Na₂CrNpSe₄ (P2/m) / DFT-HSE06 / calculated bandgap 0.5 eV
ZrRuSi (Pnma) / DFT-r2SCAN / calculated bandgap 0.0 eV; vs expt.: ZrRuSi (Fe2P type, P-62m): band gap 0 eV (a metal, no gap)
Mg₃₀CoCrO₃₂ (P4/mmm) / r²SCAN+U / calculated bandgap 1.3 eV
NbMo₃Ga₂C₂ (P3m1) / DFT-r2SCAN / calculated bandgap 0.0 eV
BaIr2O6 (P-31m) / DFT-HSE06 / calculated bandgap 1.4 eV
KScSnF6 (P3) / DFT-HSE06 / calculated bandgap 5.8 eV
PbZrCl₆ (C2/m) / DFT-HSE06 / calculated bandgap 4.1 eV
CaBiInBr₆ (P-31c) / DFT-HSE06 / calculated bandgap 3.0 eV
RbKCeBr6 (P-31c) / DFT-HSE06 / calculated bandgap 2.6 eV
Na₂HoPuTe₄ (P2/m) / DFT-HSE06 (remark: 4f levels left out) / calculated bandgap 1.8 eV
C3H13CaO11P (P21) / DFT-HSE06 / calculated bandgap 6.7 eV
La8MgN5 (C2/m) / DFT-HSE06 / calculated bandgap 0.0 eV
C₁₇H₁₇BrN₂ (P-1) / DFT-HSE06 / calculated bandgap 4.2 eV
MgSe (R3m) / DFT-HSE06 / calculated bandgap 3.7 eV; vs expt.: MgSe (zincblende, F-43m): band gap 4.0 eV
Lu2PoS2 (Immm) / DFT-HSE06 / calculated bandgap 2.0 eV
ZrTi7N8 (Fm-3m) / DFT-HSE06 / calculated bandgap 0.0 eV
Ba4GeAs4 (P-43n) / DFT-HSE06 / calculated bandgap 1.5 eV
inverse spinel NiFe2O4 (Imma) / DFT-HSE06 / calculated bandgap 2.6 eV
YFe₃Co₂ (P6/mmm) / DFT-r2SCAN / calculated bandgap 0.0 eV
TmCo₅P₃ (Pnma) / DFT-r2SCAN (remark: 4f levels left out) / calculated bandgap 0.0 eV
Magnéli phase V₈O₁₅ / DFT-HSE06 / calculated bandgap 0.8 eV
Na₃LaNd₂Se₆ (C2/m) / DFT-HSE06 (remark: 4f levels left out) / calculated bandgap 2.6 eV
NaSr2AcS4 (P2/m) / DFT-HSE06 / calculated bandgap 2.8 eV
RaEu₂PdO₅ (P4/mbm) / DFT-r2SCAN / calculated bandgap 0.1 eV
Mg₃MnSe₄ (P-43m) / DFT-HSE06 / calculated bandgap 3.3 eV
CuInBr₄ (P-42c) / DFT-HSE06 / calculated bandgap 2.6 eV
AuIn₃Sn₂S₈ (R3m) / DFT-HSE06 / calculated bandgap 0.1 eV
K₂MnSn₃O₈ (R3m) / r²SCAN+U / calculated bandgap 1.3 eV
CoTe2 (Pa-3) / DFT-HSE06 / calculated bandgap 0.0 eV; vs expt.: CoTe2 (Pnnm): band gap 0 eV (a metal, no gap)
NaMo₃O₄(PO₄)₃ (P-1) / DFT-HSE06 / calculated bandgap 2.1 eV
TmRe₂ (P6₃/mmc) / DFT-r2SCAN (remark: 4f levels left out) / calculated bandgap 0.0 eV
CoSbO₄ (Cmmm) / DFT-HSE06 / calculated bandgap 2.3 eV